DFT results

As substituting for S (next to 3 W) in WMoS2Se2 in P3m1 (1 in 8) was studied in PBE+D3(BJ), where its unit-cell edge length a equals 3.232 Å, its lattice constant c equals 12.26 Å, its doped-site bond distance d_avg, averaged over the 3 nearest neighbours equals 2.527 Å and its volume change per atom equals -0.102 %. Within PBEsol, Bi on the Sb site (BiSb) in marcasite-type RuSb2 (1 in every 16 substituted) is found to have a unit-cell edge length a of 5.970 Å, a lattice parameter b of 6.679 Å, a lattice constant c of 3.183 Å, a doped-site bond distance d_avg, averaged over the 6 nearest neighbours of 2.906 Å and a volume change per atom of 0.736 %. ZrTiSi2 in Pmc21 was studied in PBEsol, where its unit-cell edge length a equals 3.701 Å, its lattice parameter b equals 5.139 Å and its lattice constant c equals 6.739 Å. trigonal In4TeSe2S in P3m1, no. 156 was studied in PBE+D3(BJ), where its unit-cell edge length a equals 4.071 Å and its lattice constant c equals 33.55 Å. trigonal CaAs2O6 in P-31m, no. 162 was studied in r2SCAN, where its unit-cell edge length a equals 4.848 Å and its lattice constant c equals 5.106 Å. Measurements on it find a = 4.83, c = 5.08 Å (PbSb2O6 type). Within PBEsol, InGa5N6 in P31m is found to have a unit-cell edge length a of 5.613 Å, a lattice constant c of 5.264 Å, a ρ of 6.328 g cm⁻³, an avg. NN distance r_NN of 1.958 Å and a shortest interatomic distance of 1.926 Å. Bi on the Ge site (BiGe) (site 2 of 2) in monoclinic Ge2Sb2Te5 in Cm, no. 8 (1 in every 8 substituted) was studied in PBEsol, where its unit-cell edge length a equals 13.36 Å, its lattice parameter b equals 6.074 Å, its lattice constant c equals 9.438 Å, its doped-site bond distance d_avg, averaged over the 6 nearest neighbours equals 3.111 Å and its volume change per atom equals 1.195 %. Within PBE, Se on the I site (SeI) in orthorhombic Ba2OI2 in Ibam, no. 72 (25% Se-doped) is found to have a unit-cell edge length a of 7.747 Å, a lattice parameter b of 13.81 Å, a lattice constant c of 6.847 Å, a doped-site bond distance d_avg, averaged over the 10 nearest neighbours of 3.821 Å and a volume change per atom of -3.178 %. In substituting for Cd (next to 3 S and 1 Te) in Cd2MgZnS3Te in Pm (1 in 8) was studied in r2SCAN, where its unit-cell edge length a equals 6.813 Å, its lattice parameter b equals 4.210 Å, its lattice constant c equals 7.182 Å, its doped-site bond distance d_avg, averaged over the 4 nearest neighbours equals 2.689 Å and its volume change per atom equals 1.155 %. trigonal Se in P3221 was studied in PBEsol, where its unit-cell edge length a equals 4.026 Å and its lattice constant c equals 5.126 Å. As measured, it has a = 4.36, c = 4.96 Å (γ). Within PBEsol, Au substituting for Ag in AgMg2GaS4 in Pmn21 (1 in 4) is found to have a unit-cell edge length a of 7.987 Å, a lattice parameter b of 6.737 Å, a lattice constant c of 6.459 Å, a doped-site bond distance d_avg, averaged over the 4 nearest neighbours of 2.508 Å and a volume change per atom of -0.222 %. Pb on the Al site (PbAl) in tetragonal Sc2AlN3 in P4/nmm, no. 129 (1 in every 8 substituted) was studied in PBE, where its unit-cell edge length a equals 3.153 Å, its lattice constant c equals 13.07 Å, its doped-site bond distance d_avg, averaged over the 6 nearest neighbours equals 2.287 Å and its volume change per atom equals 1.971 %. Within PBE, Ba3Hf2SnO9 in P-3m1 is found to have a unit-cell edge length a of 5.920 Å and a lattice constant c of 7.251 Å. MnP-type RhGe was studied in PBE, where its unit-cell edge length a equals 5.711 Å, its lattice parameter b equals 3.357 Å, its lattice constant c equals 6.484 Å, its ρ equals 9.379 g cm⁻³, its avg. NN distance r_NN equals 2.495 Å and its shortest interatomic distance equals 2.495 Å. In experiments on RhGe (Pnma), a = 5.7, b = 3.25, c = 6.48 Å (diffraction, on the paper's own axes) and the density is 9.7 g/cm³ (calculated from X-ray cell). Sn on the Al site (SnAl) in B20 PtAl in P213, no. 198 (1 in every 16 substituted) was studied in PBE, where its unit-cell edge length a equals 4.945 Å, its doped-site bond distance d_avg, averaged over the 7 nearest neighbours equals 2.728 Å and its volume change per atom equals 1.806 %. Bi substituting for Hg in HgBa2CuO4 in P4/mmm (1 in 4) was studied in LDA, where its unit-cell edge length a equals 3.801 Å, its lattice constant c equals 9.371 Å, its doped-site bond distance d_avg, averaged over the 2 nearest neighbours equals 2.066 Å and its volume change per atom equals -0.580 %. Within PBE+D3(BJ), orthorhombic WSeTe in Pnma, no. 62 is found to have a unit-cell edge length a of 13.56 Å, a lattice parameter b of 3.387 Å, a lattice constant c of 5.845 Å, a ρ of 9.658 g cm⁻³, an avg. NN distance r_NN of 2.596 Å and an average spacing between neighboring layers of 6.782 Å. Within PBE, rhombohedral In2NS in R-3m, no. 166 is found to have a unit-cell edge length a of 3.627 Å and a lattice constant c of 18.34 Å. Within PBEsol, Cd substituting for In (11-fold site) in Ag3In4 in Amm2 (25% Cd) (remark: doubtful) is found to have a unit-cell edge length a of 3.336 Å, a lattice parameter b of 4.609 Å and a lattice constant c of 18.70 Å. Al on the Si site (AlSi) (next to 4 Si) in rhombohedral ordered Sn0.25Si0.75 in R3m, no. 160 (1 in every 21 substituted) was studied in PBE, where its unit-cell edge length a equals 4.067 Å, its lattice constant c equals 20.20 Å, its doped-site bond distance d_avg, averaged over the 4 nearest neighbours equals 2.494 Å and its volume change per atom equals 0.586 %. Within PBE+D3(BJ), Bi on the Ti site (BiTi) in orthorhombic TiSnF8 in Cmmm, no. 65 (1 in every 4 substituted) is found to have a unit-cell edge length a of 5.731 Å, a lattice parameter b of 8.416 Å, a lattice constant c of 5.731 Å, a doped-site bond distance d_avg, averaged over the 6 nearest neighbours of 2.139 Å and a volume change per atom of 5.297 %. trigonal Si3C in P3m1, no. 156 was studied in PBEsol, where its unit-cell edge length a equals 3.360 Å and its lattice constant c equals 5.915 Å. Cu2InGaO4 in Pmma was studied in PBE, where its unit-cell edge length a equals 11.60 Å, its lattice parameter b equals 3.177 Å and its lattice constant c equals 5.536 Å. Within PBEsol, Cl on the Se site (ClSe) (6-fold site) in trigonal Bi2Se in P-3m1, no. 164 (1 in every 12 substituted) is found to have a unit-cell edge length a of 4.199 Å, a lattice constant c of 23.91 Å, a doped-site bond distance d_avg, averaged over the 6 nearest neighbours of 3.211 Å and a volume change per atom of 1.081 %. Within PBEsol, hexagonal BaInBO3F2 in P-62c, no. 190 is found to have a unit-cell edge length a of 5.005 Å and a lattice constant c of 9.677 Å. Within PBE, Pb substituting for Al (site 1 of 2) in In2GaAl2Sb5 in Cm (1 in 6) is found to have a unit-cell edge length a of 7.916 Å, a lattice parameter b of 4.571 Å, a lattice constant c of 18.69 Å, a doped-site bond distance d_avg, averaged over the 4 nearest neighbours of 3.000 Å and a volume change per atom of 2.460 %. Within r²SCAN+D3(BJ), monoclinic ZrSn2S6 in C2/m, no. 12 is found to have a unit-cell edge length a of 19.14 Å, a lattice parameter b of 3.657 Å, a lattice constant c of 5.924 Å, a ρ of 4.175 g cm⁻³, an avg. NN distance r_NN of 2.559 Å and a conventional unit-cell parameter β of 91.17 °. SnZnTe2 in Pm was studied in PBE, where its unit-cell edge length a equals 4.707 Å, its lattice parameter b equals 4.398 Å, its lattice constant c equals 6.622 Å and its conventional unit-cell parameter β equals 98.74 °. Within LDA, trigonal Al5InSb6 in P31m, no. 157 is found to have a unit-cell edge length a of 7.546 Å, a lattice constant c of 7.178 Å, a ρ of 4.599 g cm⁻³, an avg. NN distance r_NN of 2.661 Å and a shortest interatomic distance of 2.637 Å. Within PBEsol, rhombohedral AuInSn in R-3m, no. 166 is found to have a unit-cell edge length a of 4.669 Å, a lattice constant c of 22.88 Å, a ρ of 9.930 g cm⁻³, an avg. NN distance r_NN of 2.832 Å and a shortest interatomic distance of 2.822 Å. monoclinic ordered Hf0.8Zr0.2N in C2/m, no. 12 was studied in r2SCAN, where its unit-cell edge length a equals 10.63 Å, its lattice parameter b equals 3.198 Å and its lattice constant c equals 7.847 Å. Within PBE, orthorhombic TiMoCo2Si2 in Pmn21, no. 31 is found to have a unit-cell edge length a of 3.590 Å, a lattice parameter b of 6.122 Å, a lattice constant c of 6.961 Å, a ρ of 6.900 g cm⁻³, an avg. NN distance r_NN of 2.369 Å and a shortest interatomic distance of 2.262 Å.